orthorhombic calcium bromide by PBE0 → average volume per atom 33.7 Å^3/atom; vs experiment: volume 32.74 Å³/atom (diffraction)
cubic Laves phase NbCo2 by AM05 → average volume per atom 12.2 Å^3/atom; vs experiment: volume 12.95 Å³/atom (diffraction)
orthorhombic barium samarium indium selenide (Ba2SmInSe5) (space group Cmc2_1, orthorhombic) by r2SCAN+rVV10 → average volume per atom 30.1 Å^3/atom; vs experiment: volume 29.67 Å³/atom (153 K, diffraction)
LaVI5O16 (space group P21/c) by r2SCAN0 → average volume per atom 15.3 Å^3/atom; vs experiment: volume 15.52 Å³/atom (293 K, diffraction)